Calculated properties

Q: What does HSEsol give for the (010) surface of SrScCuTe3 (P21/m) (6.3 Å film)?
A: The ionization potential (IP) is 4.8 eV.

Task: estimate the HSE06 result for a (10-11)-oriented surface of LaYO3 (lanthanum yttrium oxide) (P6/mmm, hexagonal) (film 16.2 angstroms in thickness).
Answer: ionization potential (IP) 4.7 eV

Q: What does HSEsol give for a (001)-oriented surface of Sn1 Te8 Ti4 (F-43m, cubic) (film 5.6 angstroms in thickness) (remark: doubtful: this k-mesh is coarse for a metal)?
A: The ionization potential (IP) is 5.2 eV.

Q: What does rev-vdW-DF2 give for a sheet of 3R-tungsten disulfide (R3m, rhombohedral) (1-layer-thick film)?
A: The ionization potential (IP) is 5.9 eV.
In experiments on WS2 (R3m), the ionisation energy is 5.74 eV (film, 1 layer).

Task: estimate the r2SCAN+rVV10 result for a (001)-oriented surface of Ca1 Ge1 Mg1 (Pnma, orthorhombic) (film 16.6 angstroms in thickness).
Answer: ionization potential (IP) 2.6 eV

Q: What does rev-vdW-DF2 give for a sheet of ordered W0.5Mo0.5SSe (C2/m, monoclinic) (3-layer slab) (remark: doubtful)?
A: The ionization potential (IP) is 4.8 eV.

Q: What does r²SCAN give for a sheet of Hf3Ti2S10 (C2/m) (1 layer)?
A: The ionization potential (IP) is 6.5 eV.

Task: estimate the r2SCAN+rVV10 result for a (100)-oriented surface of Ca1 Ni2 O5 (Pmmn, orthorhombic) (film 7.2 angstroms in thickness).
Answer: ionization potential (IP) 5.2 eV

Q: What does r2SCAN+D3(BJ) give for a sheet of AsSeCl (C2/m) (1 layer)?
A: The ionization potential (IP) is 6.3 eV.

Q: What does PBEsol give for a (010)-oriented surface of ordered Hg0.4Zn0.6Se0.6Te0.4 (Cm, monoclinic) (film 8.5 angstroms in thickness)?
A: The ionization potential (IP) is 5.3 eV.

Task: estimate the r2SCAN+rVV10+SOC result for a (010)-oriented surface of Al2 Cs2 P2 S1 (C2/m, monoclinic) (film 9.9 angstroms in thickness).
Answer: ionization potential (IP) 3.8 eV

Task: estimate the LDA+U+SOC result for a (001)-oriented surface of layered perovskite potassium tetrafluoronickelate(II) (film 6.5 angstroms in thickness) (remark: not the ground state).
Answer: ionization potential (IP) 5.9 eV